First-principles data

## ordered Si0.5Ge0.5C7 (#44), +0.75% biaxial strain parallel to (100)
CHGNet 0.3.0 (machine-learned potential) results
atomic volume: 7 A^3/atom

## NaMgAs (P4/nmm), -2.4% biaxial strain in the (001) plane
PBE+D3(BJ) results
remark: without LO-TO splitting
top zone-centre optical mode: 338 cm⁻¹

## CdFe2Sn3V10 (#47)
GGA-PBE results
magnetization M: 0.1 μB per atom

## HfSSe (P3m1), +4.5% shear strain between [1-100] and [11-20]
GW (G0W0@PBE) results
theoretical energy gap: 1.0 eV

## C3GeTa4 (#215)
DFT-LDA results
frequency of the lowest Γ-point optical mode (negative values denote imaginary frequencies): 96.38 cm⁻¹

## ordered WS1.25Te0.75 (#8)
PBE+D3(BJ) results
theoretical energy gap: 0.7 eV

## O5Sn4 (#87)
GGA-PBE results
N(E) within ~0.2 eV of EF: 0.424 states/eV per atom

## NaAgBr2 (P3m1)
vdW-DF2 results
atomic volume: 28 A^3/atom

## Ba2BiO6Ta (#25)
GGA-PBEsol results
remark: doubtful
electron effective mass: 1.24 m_0

## Ru2CuNi (Pmmm), +3% biaxial strain in the (001) plane
PW91 results
N(E) within ~0.2 eV of EF: 1.092 states/eV per atom
mean Fermi velocity ⟨vF⟩: 3.466 10⁵ m/s

## Co6MoTa (#123), +1.5% biaxial strain parallel to (001)
GGA-PBE results
remark: doubtful
magnetization M: 0.2 μB per atom

## O10PdPtSe4 (#2), under uniaxial strain of +2.4% in the [001] direction
rVV10 results
strain-induced change in total energy: 0.731 meV atom⁻¹
uniaxial stress (tension positive): 0.666 GPa

## BaO9Sr2Ti3 (#164), +2% biaxial strain parallel to (11-20)
GGA-PBEsol results
remark: doubtful
strain-induced change in total energy: 10.85 meV atom⁻¹

## Ag2PbS5Sn (#156)
DFT-LDA results
N(E) within ~0.2 eV of EF: 0.528 states/eV per atom

## Bi4GeSnTe8, free-standing 2D crystal
PET-OMAD-S (machine-learned potential) results
formation energy: -0.2 eV per atom

## CoCu (#164), keeping the RhCo lattice
PW91 results
theoretical energy gap: 0.0 eV

## LaTaO4 (P-4m2)
PET-MAD-S 1.6 (machine-learned potential) results
atomic volume: 12 A^3/atom
experiment: LaTaO4 (Cmc21): volume = 13.72 Å³/atom (diffraction)

## Al4GeMgN6 (#8)
GGA-PBEsol results
⟨d⟩ from the Ge site to its 4 NNs: 1.885 Å

## B2Eu2MgO6 (#166)
PBE+U results
magnetization M: 1.3 μB per atom

## tetragonal PbTiO3 (P4mm), at 4 GPa
AM05 results
atomic volume: 12 A^3/atom
experiment: PbTiO3 (P4mm) at ambient pressure: volume = 12.62 Å³/atom (298 K, diffraction)

## N2OZr2 (#11), +3% (001) biaxial strain, out-of-plane dimension fixed
PET-MAD-S 1.6 (machine-learned potential) results
strain-induced change in total energy: 33.00 meV atom⁻¹
⟨σ∥⟩ (tension positive): 12.89 GPa

## alpha-tantalum hemicarbide (#164), -1% biaxial strain parallel to (0001)
GGA-PBEsol results
N(E) within ~0.2 eV of EF: 0.228 states/eV per atom
mean Fermi velocity ⟨vF⟩: 4.318 10⁵ m/s
strain-induced change in total energy: 5.450 meV atom⁻¹
⟨σ∥⟩ (tension positive): -6.018 GPa

## Bi4Sb2SeTe5 (#156), +3% biaxial strain parallel to (0001)
PBE+D3(BJ) results
a-axis length: 4.478 Å
c lattice constant: 22.69 Å
density ρ: 7.570 g/cm^3
average nearest-neighbour interatomic distance: 3.081 Å
shortest bond length from Bi to its first coordination sphere: 3.023 Å
distance from bismuth to the furthest atom in its first coordination sphere: 3.272 Å

## Ag9AuInSn (#99), under uniaxial strain of -2% in the [001] direction
GGA-PBE results
theoretical energy gap: 0.0 eV

## CGe2Si (#115), under uniaxial strain of +1.5% in the [100] direction
SCAN results
theoretical energy gap: 0.0 eV

## ordered AlP0.75As0.25 (#8)
GGA-PBEsol results
bulk modulus K: 83 GPa

## HfS4Sn (#156), under +1.5% shear between [1-100] and [11-20]
GW (G0W0@PBE) results
theoretical energy gap: 2.0 eV

## wurtzite aluminum arsenide
GW (G0W0@PBE) results
theoretical direct band gap: 2.561 eV
experiment: AlAs (F-43m): smallest direct gap = 3.01 eV (300 K)

## N2VW (#25)
DFT-LDA results
theoretical energy gap: 0.0 eV

## Ga2InO6Y (#164)
SevenNet-l3i5+D3(BJ) (machine-learned potential) results
remark: without LO-TO splitting
top zone-centre optical mode: 652 cm⁻¹

## Co12Mo2NbTa (#187)
GGA-PBE results
atomic volume: 12 A^3/atom

## CRu4Si3 (#146)
MACE-MPA-0 (machine-learned potential) results
C44: 53.56 GPa
Poisson's ratio (Voigt–Reuss–Hill average): 0.297
polycrystalline longitudinal sound velocity: 5.607 km/s
shear sound speed (polycrystalline): 3.013 km/s
elastic Debye temperature θD: 429.3 K